In the lab, ClLi (Fm-3m) shows a refractive index of 1.662 (at 589.3 nm, immersion method). When rocksalt ClLi (using the r²SCAN-relaxed structure) is calculated with r²SCAN with independent particles and r²SCAN's gap, at long wavelengths, the refractive index is 1.74 and the Δn is 0.000.
Measurements on BrRb (Fm-3m) find a refractive index of 1.532 (at 2000 nm). When rocksalt BrRb in Fm-3m (lattice parameters and atomic positions from r2SCAN+rVV10) is calculated with r²SCAN+rVV10 with independent particles and HSE06's gap, at 589 nm, the refractive index is 1.62 and the Δn is 0.000.
In the lab, RbF (Fm-3m) shows a refractive index of 1.39 (rocksalt, single crystal). We ran BLYP on rock-salt RbF in Fm-3m (remark: of the electrons alone, at long wavelengths) and found that its refractive index is 1.42 and its Δn is 0.000.
Experimentally, N2O6Sr (Pa-3) has a refractive index of 1.5878 (cubic, at 589 nm). We ran r²SCAN with independent particles and HSE06's gap, at long wavelengths on cubic N2O6Sr in Pa-3 (using the r²SCAN-relaxed structure) and found that its refractive index is 1.64 and its Δn is 0.000.
In the lab, BrNaO3 (P213) shows a refractive index of 1.6168 (cubic, at 589 nm). We ran HSE06+D3 on cubic BrNaO3 in P213 (remark: of the electrons alone, at long wavelengths) and found that its refractive index is 1.60 and its Δn is 0.000.
In experiments on Fe5O12Y3 (Ia-3d), the refractive index is 2.22 (single crystal, at 1153 nm). When yttrium iron garnet (Fe5O12Y3) (geometry from r2SCAN with Grimme's D3 correction) is calculated with HSE06 (remark: on the structure from r²SCAN+D3, of the electrons alone, at long wavelengths), the refractive index is 2.15 and the Δn is 0.000.
We ran revPBE on orthorhombic BiClCu3O8Se2 in Pmmn (remark: of the electrons alone, at long wavelengths) and found that its refractive index is 2.48 and its Δn is 0.632.
Experiment gives GaSb (F-43m) a refractive index of 3.843 (at 10600 nm). When GaSb (lattice parameters and atomic positions from r2SCAN+rVV10) is calculated with r²SCAN+rVV10 with independent particles and r²SCAN+rVV10's gap (remark: at long wavelengths), the refractive index is 3.92 and the Δn is 0.000.
Experiment gives BaF4Zn (Cmc21) a refractive index of 1.517 (at 530 nm, middle principal value). We ran r²SCAN+D3 on orthorhombic BaF4Zn in Cmc21 (remark: of the electrons alone, at long wavelengths) and found that its refractive index is 1.56 and its Δn is 0.0309.
In experiments on CaO4W (I41/a), the refractive index is 1.918 (scheelite, at 589 nm) and the size of the birefringence is 0.017 (scheelite, single crystal, natural gem mineral). We ran r2SCAN on tetragonal CaO4W in I41/a (lattice parameters and atomic positions from r2SCAN+rVV10) (remark: of the electrons alone, at long wavelengths) and found that its refractive index is 1.91 and its Δn is 0.0128.
We ran PBE+U on ilmenite NiO3Ti in R-3 (remark: of the electrons alone, at long wavelengths) and found that its refractive index is 2.40 and its Δn is 0.214.
Experimentally, CuSO4 (Pnma) has a refractive index of 1.733 (chalcocyanite, at 589 nm). When CuSO4 in Pnma (on the r2SCAN+U structure) is calculated with HSE06 (remark: on the structure from r²SCAN+U, of the electrons alone, at long wavelengths), the refractive index is 1.73 and the Δn is 0.0198.
We ran r²SCAN with independent particles and HSE06's gap on chalcopyrite P2SnZn (using the r²SCAN-relaxed structure) (remark: at long wavelengths) and found that its refractive index is 3.14 and its Δn is 0.0218.
In experiments on SZn (F-43m), the refractive index is 2.25 (zincblende, at 10600 nm). In experiments on SZn (wurtzite, P63mc), the size of the birefringence is 0.02. We ran revPBE+D3 on zincblende SZn (remark: of the electrons alone, at long wavelengths) and found that its refractive index is 2.41 and its Δn is 0.000.
Measurements on BeO (P63mc) find a refractive index of 1.719 (hexagonal, 293 K) and a size of the birefringence of 0.015 (bromellite, at 589 nm). When wurtzite BeO in P63mc (using the r²SCAN-relaxed structure) is calculated with r²SCAN with independent particles and G0W0's gap, at long wavelengths, the refractive index is 1.63 and the Δn is 0.0114.
As measured, Li2GeO3 (Cmc21) has a refractive index of 1.7 (at 589 nm). We ran r2SCAN on Li2GeO3 in Cmc21 (remark: of the electrons alone, at long wavelengths) and found that its refractive index is 1.69 and its Δn is 0.0352.
As measured, KIO4 (I41/a) has a refractive index of 1.6205 (tetragonal, at 589 nm). When KIO4 in I41/a is calculated with r²SCAN+D3 (remark: of the electrons alone, at long wavelengths), the refractive index is 1.64 and the Δn is 0.0330.
In experiments on MgO3Ti (R-3), the refractive index is 2.19 (geikielite (hexagonal), mean index). We ran revPBE+D3 on geikielite (MgO3Ti) in R-3 (remark: of the electrons alone, at long wavelengths) and found that its refractive index is 2.17 and its Δn is 0.299.
As measured, SrO (Fm-3m) has a refractive index of 1.871 (at 589 nm). We ran r²SCAN with independent particles and G0W0's gap, at 589 nm on rock-salt SrO in Fm-3m (on the r2SCAN structure) and found that its refractive index is 1.80 and its Δn is 0.000.
When CCaO3 (Pnma) is measured, the refractive index is 1.63 (aragonite, at 589 nm, mean of principal indices) and the size of the birefringence is 0.15 (aragonite, single crystal, at 589 nm). When aragonite (CCaO3) (using the r²SCAN-relaxed structure) is calculated with r²SCAN with independent particles and G0W0's gap, at 589 nm, the refractive index is 1.61 and the Δn is 0.156.
We ran r²SCAN0 on La2MgTiO6 in P21/c (remark: of the electrons alone, at long wavelengths) and found that its refractive index is 2.07 and its Δn is 0.0300.
When corundum-type Mg4Nb2O9 is calculated with r²SCAN0 (remark: of the electrons alone, at long wavelengths), the refractive index is 1.87 and the Δn is 0.0187.
In the lab, BO4P (I-4) shows a refractive index of 1.597 (high-cristobalite type, at 589 nm, mean index) and a size of the birefringence of 0.0056 (at 589 nm). When cristobalite-type BO4P in I-4 (using the r²SCAN-relaxed structure) is calculated with r²SCAN with independent particles and G0W0's gap, at long wavelengths, the refractive index is 1.53 and the Δn is 0.0114.
Experiment gives AlBeHO5Si (P21/c) a refractive index of 1.655 (euclase, single crystal, at 589 nm, single value) and a size of the birefringence of 0.019 (euclase, single crystal, at 589 nm). When euclase (AlBeHO5Si) is calculated with revPBE (remark: of the electrons alone, at long wavelengths), the refractive index is 1.69 and the Δn is 0.0182.
Measurements on Cr2O3 (R-3c) find a refractive index of 2.55 (hexagonal). We ran PBE+U on alpha-Cr2O3 (remark: of the electrons alone, at long wavelengths) and found that its refractive index is 2.54 and its Δn is 0.0660.
In the lab, AgBr (Fm-3m) shows a refractive index of 2.2 (at 10000 nm). When rocksalt AgBr (using the r²SCAN-relaxed structure) is calculated with r²SCAN with independent particles and G0W0's gap, at long wavelengths, the refractive index is 2.20 and the Δn is 0.000.
When Ba0.6Sr0.4TiO3 (alloy, Pm-3m) is measured, the refractive index is 2.2 (film, at 790 nm). We ran r²SCAN0 on Ba3Sr2Ti5O15 in C2/m (remark: of the electrons alone, at long wavelengths) and found that its refractive index is 2.24 and its Δn is 0.00394.
Experiment gives SeSr (Fm-3m) a refractive index of 2.22 (at 589 nm). When rocksalt SeSr is calculated with r²SCAN+rVV10 (remark: of the electrons alone, at long wavelengths), the refractive index is 2.17 and the Δn is 0.000.
When weissbergite (TlSbS2) in P-1 is calculated with HSEsol (remark: of the electrons alone, at long wavelengths), the refractive index is 3.00 and the Δn is 0.571.
We ran PBEsol on monoclinic Ga2MgS4 in C2/c (using the r²SCAN-relaxed structure) (remark: on the structure from r²SCAN, of the electrons alone, at long wavelengths) and found that its refractive index is 2.40 and its Δn is 0.0906.
When ZnGa2O4 (Fd-3m) is measured, the refractive index is 1.91 (spectroscopic ellipsometry). When spinel ZnGa2O4 in Fd-3m is calculated with r2SCAN (remark: of the electrons alone, at long wavelengths), the refractive index is 1.95.
Experiment gives BeTe (F-43m) a refractive index of 2.65 (at 589 nm). When BeTe in F-43m is calculated with revPBE+D3 (remark: of the electrons alone, at long wavelengths), the refractive index is 2.74 and the Δn is 0.000.